DFT results

We ran DFT-HSE06 on ZnIn4P4Se (R3m) (on the lattice of ZnIn4P4S) and found that its calculated smallest direct gap is 1.488 eV. When SrBi2O4 (C2/m) ((100) biaxial strain, ε_∥ = -3%, ε_⊥ = 0) is calculated with HSE06+D3, the calculated smallest direct gap is 3.975 eV, the energy difference ΔE with respect to the unstrained lattice is 11.66 meV/atom and the ⟨σ_∥⟩ (tension positive) is -3.077 GPa. Measurements on N2 (Pa-3) find an optical gap of 8.5 eV (film, 6 K, VUV absorption). When N (R-3c) (at 1 GPa) is calculated with GW (G₀W₀@HSE06), the calculated smallest direct gap is 13.49 eV. When LuCl3 (lutetium chloride) (P63/m) is calculated with DFT-HSE06, the calculated smallest direct gap is 5.205 eV. When Ca2MoO5 (C2) is calculated with DFT-HSE06, the calculated smallest direct gap is 4.565 eV. When β-KrF2 (P42/mnm) (at 3 GPa) is calculated with HSE06+D3, the calculated smallest direct gap is 5.252 eV and the hole effective mass (harmonic mean over directions) is 1.734 m_0. We ran HSE06+D3 on SiCl3 (R-3) (under an applied pressure of 1 GPa) and found that its calculated smallest direct gap is 6.499 eV and its median of the optical transition energies is 11.20 eV. We ran CAM-B3LYP on Te2O2SeS (Pm) (+2% biaxial strain in the (001) plane, other dimensions held) and found that its calculated smallest direct gap is 4.947 eV and its median of the optical transition energies is 7.841 eV. As measured, unstrained CrSi2 (P6222) has a smallest direct gap of 0.67 eV (optical absorption). When C40 chromium disilicide (+0.75% isotropic strain within the (0001) plane) is calculated with DFT (LDA), the calculated smallest direct gap is 0.469 eV. We ran DFT-HSE06 on TaNbO5 (Pm) (+2.4% isotropic strain within the (001) plane) and found that its calculated smallest direct gap is 3.273 eV. We ran WC on ordered Ge0.25Si0.75 (P3m1) and found that its calculated smallest direct gap is 0.708 eV. Experiment gives Ba2In2O5 (Ima2) an optical gap of 2.94 eV (at an unstated temperature, by diffuse reflectance spectroscopy, on a polycrystal). When Ba2In2O5 (barium indate) (Ima2) is calculated with DFT-HSE06, the calculated smallest direct gap is 2.196 eV and the median of the optical transition energies is 9.246 eV.